DFT results

When CoAg (R-3m) (at 6 GPa) is calculated with MACE-MPA-0 (machine-learned potential), the volume is 14.1 Å³/atom.
We ran HSE06+D3(BJ) on PtTi2S6 (P-3m1, No. 164) and found that its volume is 18.0 Å³/atom.
When MgGeZnSe3 (P3m1) (at 1 GPa) is calculated with HSE06, the volume is 20.3 Å³/atom.
We ran PBEsol on PbPd5As (P4/mmm, No. 123) (-0.8% biaxial strain in the (001) plane) and found that its volume is 16.3 Å³/atom.
When Ti2FeCo2 (Immm) is calculated with PBEsol, the volume is 12.7 Å³/atom.
We ran r2SCAN0 on Ga5InP4Sb2 (P3m1) and found that its volume is 23.5 Å³/atom.
We ran r2SCAN+rVV10 on RuMnBr6 (C2/m, No. 12) and found that its volume is 27.2 Å³/atom.
When Al2In2BP5 (Cm, No. 8) (+2.4% biaxial strain in the (010) plane) is calculated with HSE06, the volume is 20.9 Å³/atom.
We ran PBEsol on CuAg2FrTe2 (C2/m, No. 12) and found that its volume is 36.7 Å³/atom.
We ran PET-OMat-S+D3(BJ) (machine-learned potential) on SnHf2S5Se (P3m1, No. 156) (+3% biaxial strain in the (0001) plane) and found that its volume is 23.2 Å³/atom.
When SiCP2 (Pmn21, No. 31) is calculated with PET-OMat-S (machine-learned potential), the volume is 15.1 Å³/atom.
We ran PBEsol on ScAsS2 (C2/c, No. 15) and found that its volume is 21.2 Å³/atom.
We ran r2SCAN on Nb3TaAsP3 (Cm, No. 8) and found that its volume is 16.3 Å³/atom.
We ran PBEsol on RhV (P4/mmm, No. 123) and found that its volume is 13.2 Å³/atom. In the lab, it shows a volume of 13.58 Å³/atom (diffraction).
When Hf4TeSe3 (C2, No. 5) is calculated with SCAN+rVV10, the volume is 19.9 Å³/atom.
When SbNiF6 (R-3, No. 148) (at 3 GPa) is calculated with r2SCAN, the volume is 12.4 Å³/atom.
We ran CHGNet 0.3.0 (machine-learned potential) on V5Ge3 (P63/mcm) (-3% biaxial strain in the (0001) plane) and found that its volume is 13.7 Å³/atom. In the lab, unstrained V5Ge3 (P63/mcm) shows a volume of 14.23 Å³/atom (diffraction).
We ran EAM (force field) on Co3Ta (R-3m, No. 166) and found that its volume is 12.3 Å³/atom. Experimentally, Co3Ta (R-3m) has a volume of 12.21 Å³/atom (diffraction).
We ran PBEsol on ScYN2 (C2, No. 5) (+2% biaxial strain in the (010) plane) and found that its volume is 13.2 Å³/atom.
When Pb2SiC (R3m, No. 160) is calculated with HSE06, the volume is 21.6 Å³/atom.
We ran HSE06 on GaHg2AgTe4 (I-4, No. 82) and found that its volume is 33.0 Å³/atom.
We ran PET-OMat-S (machine-learned potential) on In8Cu2AuNi (I4/mmm, No. 139) and found that its volume is 22.0 Å³/atom.
When NbP2 (P6/mmm) is calculated with PBEsol, the volume is 14.4 Å³/atom.
We ran PET-MAD-S 1.6+D3(BJ) (machine-learned potential) on V2O5 (P-1, No. 2) and found that its volume is 12.9 Å³/atom. Experiment gives V2O5 (Pmmn) a volume of 12.65 Å³/atom (diffraction).
We ran optB86b-vdW on ZnAg2La4Mg (R-3m, No. 166) and found that its volume is 27.5 Å³/atom.
When TiSb3P (Pm, No. 6) (+2% uniaxial strain along [010]) is calculated with optPBE-vdW, the volume is 25.3 Å³/atom.
We ran r2SCAN+D3(BJ) on Hf2ReS3Se3 (Cm) and found that its volume is 21.7 Å³/atom.
We ran vdW-DF3-opt1 on Ir7Ru (Fm-3m, No. 225) and found that its volume is 14.1 Å³/atom.
When Cu4TeSeS6 (P1, No. 1) is calculated with PET-OMat-S (machine-learned potential), the volume is 19.9 Å³/atom.
When InGa7Se5S3 (P3m1) is calculated with HSE06+D3, the volume is 24.5 Å³/atom.
We ran PBEsol on Rb2TiF5 (P4/mmm) and found that its volume is 19.1 Å³/atom.
We ran LDA on SnS (P4/nmm, No. 129) (started as P4/nmm) and found that its volume is 23.8 Å³/atom. As measured, SnS (Pnma) has a volume of 24.54 Å³/atom (diffraction).